DFT results

When Li2Pb2Se3 [C2/m] is calculated with PBEsol, the cell volume per atom is 24.7 Å³ per atom.

We ran r2SCAN on HfSi2O6 [C2] and found that its cell volume per atom is 15.2 Å³ per atom.

We ran r2SCAN on rhombohedral magnesium titanium trioxide (MgTiO3) [R-3c] and found that its cell volume per atom is 10.2 Å³ per atom. As measured, MgTiO3 (R-3) has a volume of 10.25 Å³/atom (diffraction).

We ran r2SCAN on monoclinic ordered In0.25Al0.5Ga0.25P0.75Sb0.25 [Pm] and found that its cell volume per atom is 23.7 Å³ per atom.

When orthorhombic TaTi3C2Ge2 [Pmm2] (+1.6% uniaxial strain along [001]) is calculated with LAK, the cell volume per atom is 14.8 Å³ per atom.

We ran PBEsol on trigonal Ba2MnO3 [P-3m1] (at 8 GPa) and found that its cell volume per atom is 15.7 Å³ per atom. Experiment gives Ba2MnO3 (Cc) at ambient pressure a volume of 17.88 Å³/atom (diffraction).

When brannerite (UTi2O6) is calculated with PBEsol, the cell volume per atom is 12.1 Å³ per atom. Measurements on UTi2O6 (C2/m) find a volume of 12.45 Å³/atom (diffraction).

We ran r2SCAN on monoclinic Zr2TiWSi4 [Pm] (+2.25% biaxial strain in the (001) plane) and found that its cell volume per atom is 16.3 Å³ per atom.

When tetragonal ordered Na0.5Li0.5BaNb2O6 [I4/mmm] (at 3 GPa) is calculated with CHGNet 0.3.0 (machine-learned potential), the cell volume per atom is 13.1 Å³ per atom.

When hexagonal ordered W0.5Mo0.5Se2 [P-6m2] (P-6m2 order with 50% unlike pairs) is calculated with SevenNet-0+D3(BJ) (machine-learned potential), the cell volume per atom is 20.1 Å³ per atom.

We ran PBEsol on rhombohedral lead(II) zirconate (PbZrO3) [R-3] (+0.5% uniaxial strain along [0001]) (remark: doubtful: it relaxed to a cell whose proportions differ from the given one's by over 8%) and found that its cell volume per atom is 16.1 Å³ per atom. When unstrained PbZrO3 (Pbam) is measured, the volume is 14.27 Å³/atom (100 K, diffraction).

When monoclinic Co3PtCu4 [P2/m] (-0.8% biaxial strain in the (001) plane) is calculated with r2SCAN, the cell volume per atom is 11.9 Å³ per atom.

When KNbO3 [P4mm] is calculated with WC, the cell volume per atom is 12.8 Å³ per atom. In experiments on KNbO3 (P4mm), the volume is 12.98 Å³/atom (diffraction).

We ran MACE-MPA-0 (machine-learned potential) on orthorhombic Mg4La4BiSb3O2 [Amm2] and found that its cell volume per atom is 24.1 Å³ per atom.

We ran PBEsol on tetragonal SrCaMgAl7 [P-4m2] (at 6 GPa) and found that its cell volume per atom is 20.0 Å³ per atom.

We ran PET-OMAD-S+D3(BJ) (machine-learned potential) on tetragonal CsCdCl2Br [P4/mmm] and found that its cell volume per atom is 28.7 Å³ per atom.

We ran HSE06 on rhombohedral Ni3InSnS2 [R-3m] and found that its cell volume per atom is 16.0 Å³ per atom.

When rhombohedral Pt2NiSi3 [R3m] (-2% biaxial strain in the (11-20) plane) is calculated with PET-MAD-S 1.6 (machine-learned potential), the cell volume per atom is 15.2 Å³ per atom.

When hexagonal SrAu3Ga2 [P6/mmm] is calculated with HSE06, the cell volume per atom is 20.8 Å³ per atom.

When trigonal Sc3TiSn2N2 [P3m1] (+1.6% biaxial strain in the (0001) plane) is calculated with r2SCAN, the cell volume per atom is 16.6 Å³ per atom.

When orthorhombic BaLaAgS3 [Cmcm] is calculated with r2SCAN-L, the cell volume per atom is 26.1 Å³ per atom.

We ran vdW-DF3-opt2 on rhombohedral CGa4F6O [R3m] (at 1 GPa) and found that its cell volume per atom is 16.6 Å³ per atom.

We ran PET-MAD-S 1.6+D3(BJ) (machine-learned potential) on trigonal Sn3PtS8 [P-3m1] and found that its cell volume per atom is 21.6 Å³ per atom.

We ran SG4 on tetragonal Ta2Mo2AgCu3 [P4mm] and found that its cell volume per atom is 14.9 Å³ per atom.